## WMo3S8 in P-6m2, -2.4% biaxial strain in the (0001) plane
HSE06@PBE results
calculated minimum direct energy gap: 2.405 eV

## O₆Sr₂TiZr in Fm3̄m
GGA-PBEsol results
formation energy: -3.29 eV/atom

## CoFe₆In₁₄Zr₉ in Fm3̄m
GGA-PBE results
largest local spin magnetic moment μ_spin: 0.010 Bohr magnetons

## cubic KCdF3 in Pm-3m
PBE0 results
calculated bandgap energy: 5.70 eV

## NiTi in P21/m
r²SCAN results
near-Fermi-level density of states (DOS, window half-width ≈ 0.2 eV): 0.488 states/eV per atom
average Fermi velocity: 2.646 10⁵ m/s

## GeSiTaTi in Pmmm, +2% uniaxial strain along [100]
GGA-PBE results
unit cell dimension a: 3.687 Å
b: 4.654 Å
length of lattice vector c: 7.486 Å
density: 8.520 g/cm3
average nearest-neighbor distance: 2.612 Å
smallest first-neighbour distance of germanium: 2.596 Å

## PbCaHf2O6 in P4/mmm
r²SCAN results
calculated bandgap energy: 3.49 eV

## La₂Zn₁₇ in R3̄m
GGA-PBE results
calculated bandgap energy: 0.00 eV

## HfSe₈Sn₃ in P3̄m1, -2.4% biaxial strain in the (0001) plane
PBE+D3(BJ) results
atomic volume: 24.7 Å³/atom

## CrMoN₂ in R3̄m
SevenNet-l3i5 (machine-learned potential) results
remark: not the ground state; doubtful: it relaxed to a cell whose proportions differ from the given one's by over 8%
compression modulus: 342 GPa

## CdO₇Zn₆ in Imm2
GGA-PBEsol results
atomic volume: 12.4 Å³/atom

## hexagonal Cl₃CsMg in P6₃/mmc, +1% biaxial strain in the (0001) plane
r²SCAN results
hole conductivity effective mass (directional harmonic mean): 2.448 m₀

## ordered Mg₀.₅Zn₀.₅O in R3̄m
r²SCAN results
total energy with respect to the C2/m-ordered phase: 2.992 meV/atom

## HfO₉Sr₃Ti₂ in P4/mmm, +4.5% shear strain between [100] and [001]
MACE-MPA-0 (machine-learned potential) results
remark: doubtful: the cells may differ in a second way, such as a distortion that only some of them made, so their differences needn't come from the stated change
strain energy: 6.349 meV/atom

## Ag₂CuSn in Fm3̄m, at 12 GPa
GGA-PBEsol results
near-Fermi-level density of states (DOS, window half-width ≈ 0.2 eV): 0.215 states/eV per atom

## Na5Cl4Br in R-3m, -2.25% biaxial strain in the (0001) plane
GGA-PBEsol results
strain energy: 3.970 meV/atom
average in-plane stress (tensile positive): -1.059 GPa

## MoSeTe in P-3m1, -1.2% biaxial strain in the (0001) plane
PET-OMAD-S+D3(BJ) (machine-learned potential) results
remark: without LO-TO splitting
highest optical phonon frequency at Γ: 330 1/cm

## As₂Pd₂Sr in I4/mmm, at 2 GPa
r²SCAN results
calculated bandgap energy: 0.00 eV
observed: As2Pd2Sr (I4/mmm) at ambient pressure: band gap = 0 eV (a metal, no gap)

## ordered MoSe₁.₇₅Te₀.₂₅ in Cm
r²SCAN+D3(BJ) results
smallest first-neighbour distance of tellurium: 2.699 Å
largest Te–ligand distance in the first coordination shell: 2.701 Å

## ordered Sn₁.₅Si₀.₅C in P3m1, at 8 GPa
r²SCAN results
calculated bandgap energy: 0.00 eV

## CdS₄Se₂Zn₅ in P3m1
GGA-PBE results
compression modulus: 62 GPa

## ordered MoTe₁.₅S₀.₅, 2D sheet, +2.4% biaxial strain in its plane
r²SCAN results
strain energy: 14.23 meV/atom
average in-plane stress (tensile positive): 2.635 N/m

## Hf₄N₇Ti₃ in C2/m
PET-OMAD-S (machine-learned potential) results
lowest optical phonon frequency at Γ (imaginary shown as negative): 110.5 1/cm

## Ru2NiAl3 in Pmmm, +2.25% uniaxial strain along [100]
GGA-PBE results
largest Ru–ligand distance in the first coordination shell: 3.101 Å
mean ε_trans: -0.618 %

## MgZn3Te4 in Amm2, +0.75% biaxial strain in the (001) plane
HSE results
calculated minimum direct energy gap: 2.101 eV
observed: unstrained MgZn3Te4 (alloy, F-43m): band gap = 2.4 eV (UV-vis-NIR transmittance)

## Ge₂Mn₂Se₃Te in Pm
SCAN results
near-Fermi-level density of states (DOS, window half-width ≈ 0.2 eV): 0.072 states/eV per atom
spin polarization near EF: 40.02 %
largest local spin magnetic moment μ_spin: 4.371 Bohr magnetons

## STe₃TiW in P3̄m1
SevenNet-l3i5 (machine-learned potential) results
remark: doubtful: it includes the strain energy of another functional's geometry
formation energy: -0.53 eV/atom

## Al₃Ga₂InSb₆ in Cm
GGA-PBEsol results
hole conductivity effective mass (directional harmonic mean): 0.089 m₀

## AgCu₂Ni in I4̄m2, +2.4% uniaxial strain along [110], other dimensions held
r²SCAN results
calculated bandgap energy: 0.00 eV

## Bi₂O₃ in R3̄c
GGA-PBE results
lowest optical phonon frequency at Γ (imaginary shown as negative): 67.56 1/cm

## CO₂Ti₂ in I4̄m2, at 3 GPa
HSE results
calculated minimum direct energy gap: 1.737 eV

## cubic perovskite F₃KMg
PBE+D3(BJ) results
remark: doubtful
hole conductivity effective mass (directional harmonic mean): 2.578 m₀